r2SCAN+D3(BJ) gives hexagonal NaAlBiH in P6$_3$mc a volume of 22.9 Å³ per atom.

r2SCAN+D3(BJ) predicts that tetragonal Ca$_6$MgCd$_3$InGa in I4mm has a volume of 27.0 Å³ per atom.

PBEsol gives tetragonal NbRuCo$_2$ in P4/mmm a volume of 12.5 Å³ per atom.

HSE06 gives tetragonal IrNiCuAl$_3$ in P4mm a volume of 12.7 Å³ per atom.

HSE06 predicts that tetragonal LaMn$_2$AlGaC in P4mm has a volume of 16.8 Å³ per atom.

r2SCAN gives monoclinic Ba$_4$ZnCd in P2/m a volume of 45.5 Å³ per atom.

HSE06+D3(BJ) predicts that InBr2I in P-1 (at 2 GPa) has a volume of 31.1 Å³ per atom.

PET-OMAD-S (machine-learned potential) predicts that Na3AlP2 in Ibam has a volume of 22.2 Å³ per atom. When Na3AlP2 (Ibam) is measured, the volume is 22.63 Å³/atom (diffraction).

HSE06 predicts that GeHf2Te3 in P-3m1 has a volume of 25.5 Å³ per atom.

HSE06 gives tetragonal SrMgO$_2$ in P4/nmm a volume of 13.7 Å³ per atom.

SevenNet-0 (machine-learned potential) predicts that tetragonal SrYAl$_4$ in I$\bar{4}$m2 has a volume of 24.7 Å³ per atom.

rMS-RPBEl predicts that cubic RuAuZn$_2$ in Fm$\bar{3}$m has a volume of 14.2 Å³ per atom.